According to PBE, InVSi2S2 [P4mm] has a magnetic moment per atom of 0.11 μB/atom.
According to r²SCAN, calcite-type ferrous carbonate (-1.5% [1-100] uniaxial strain) has a magnetic moment per atom of 0.80 μB/atom.
According to r²SCAN, hexagonal VNbC2 [P-6m2, hexagonal] (5 GPa) (remark: doubtful: the cells may be in different spin or electronic states, so their differences needn't come from the stated change) has a magnetic moment per atom of 0.24 μB/atom.
According to PBEsol, orthorhombic Ru2RhCo [Pmm2, orthorhombic] (+2% (001) biaxial strain) has a magnetic moment per atom of 0.00 μB/atom.
At the PBEsol level, PtCo2Ni [P3m1] (remark: doubtful) shows a magnetic moment per atom of 1.13 μB/atom.
According to LDA, perovskite potassium cobalt trifluoride [Pm-3m, cubic] (remark: not the ground state) has a magnetic moment per atom of 0.00 μB/atom.
At the SCAN level, MnFe4 [I4/mmm] (-1% biaxial strain in the (001) plane) shows a magnetic moment per atom of 2.74 μB/atom.
According to PBE, LiAg3Ir2O6 [C2/m] (-3% uniaxial strain along [010]) has a magnetic moment per atom of 0.17 μB/atom.
At the PBE level, ThCr2Si2-type BaCo2As2 (AFM, alternating (110) planes) shows a magnetic moment per atom of 0.00 μB/atom.
At the PBEsol level, monoclinic Co2Ni3Cu2 [Cm, monoclinic] (-0.8% [001] uniaxial strain) shows a magnetic moment per atom of 0.68 μB/atom.
According to LDA, cubic Fe3AlB [Pm-3m, cubic] has a magnetic moment per atom of 0.70 μB/atom.
At the MS2 level, tetragonal Mn2AsCl [P4mm, tetragonal] (+2.4% (001) biaxial strain) shows a magnetic moment per atom of 0.00 μB/atom.
According to PBEsol, hexagonal Ba2Mn2Sb2O [P6_3/mmc, hexagonal] (+1% (0001) biaxial strain) has a magnetic moment per atom of 1.37 μB/atom.
At the PBEsol level, bcc Fe [Im-3m] shows a magnetic moment per atom of 2.16 μB/atom. When it is measured, the saturation moment per atom is 2.216 μB (extrapolated to 0 K).
According to PBE, orthorhombic Fe2CoNi [Amm2, orthorhombic] has a magnetic moment per atom of 1.89 μB/atom.
At the LDA (VWN) level, C15 LuFe2 [Fd-3m] (spins alternating (001) planes) shows a magnetic moment per atom of 0.00 μB/atom. Measurements on LuFe2 (Fd-3m) find a saturation moment per atom of 0.967 μB.
According to r²SCAN, triclinic YGeVO5 [P-1, triclinic] has a magnetic moment per atom of 0.25 μB/atom.
At the r²SCAN level, hexagonal MoVS2Se2 [P-6m2, hexagonal] shows a magnetic moment per atom of 0.15 μB/atom.
At the LDA level, tetragonal Fe5Co4Pd [P4/mmm, tetragonal] shows a magnetic moment per atom of 2.06 μB/atom.
According to PBE, orthorhombic CoNi3B2 [Fmm2, orthorhombic] (uniaxial [001] strain of +3%, laterally clamped) has a magnetic moment per atom of 0.16 μB/atom.
At the AM05 level, trigonal Cu2ZnSnO4 [P-3m1, trigonal] (+1.5% (0001) biaxial strain) shows a magnetic moment per atom of 0.00 μB/atom.
At the PBE level, ilmenite-type nickel(II) titanate (-2.4% [1-100] uniaxial strain) shows a magnetic moment per atom of 0.40 μB/atom. When unstrained NiTiO3 (R-3) is measured, the saturation moment per atom is 0.446 μB (in a saturating field, 1.5 K, pulsed-field magnetisation).
At the PBEsol level, tetragonal MnCoPt6 [P4mm, tetragonal] (+0.5% [100] uniaxial strain) shows a magnetic moment per atom of 0.00 μB/atom.
According to PBE+U, Ba2MnF6 [Cmce] has a magnetic moment per atom of 0.00 μB/atom.
According to PBEsol, 1T-Li2MnO2 (uniaxial [0001] strain of +1.5%, laterally clamped) has a magnetic moment per atom of 1.00 μB/atom.
At the PBE level, cubic ScMn2SbO6 [Fm-3m, cubic] (remark: not the ground state) shows a magnetic moment per atom of 1.00 μB/atom.
According to LDA, hexagonal HfV [P-6m2, hexagonal] has a magnetic moment per atom of 0.47 μB/atom.
At the PBE+U level, hexagonal Ba2Sr2Co3F14 [P-62m, hexagonal] shows a magnetic moment per atom of 0.14 μB/atom.
At the r²SCAN level, cubic Pb2FeNbO6 [Fm-3m, cubic] shows a magnetic moment per atom of 0.00 μB/atom.
At the PBE level, tetragonal Hf2NbTiO8 [P-42m, tetragonal] shows a magnetic moment per atom of 0.08 μB/atom.
According to PBEsol, monoclinic HfMn3Fe3SiGe5 [P2, monoclinic] (+1.6% (100) biaxial strain) has a magnetic moment per atom of 0.76 μB/atom.
According to r²SCAN, L12 MnPt3 [Pm-3m, cubic] (1.5 GPa) has a magnetic moment per atom of 1.16 μB/atom. Experimentally, MnPt3 (Cu3Au type, Pm-3m) at ambient pressure has a saturation moment per atom of 1.01 μB (0 K, ordered state).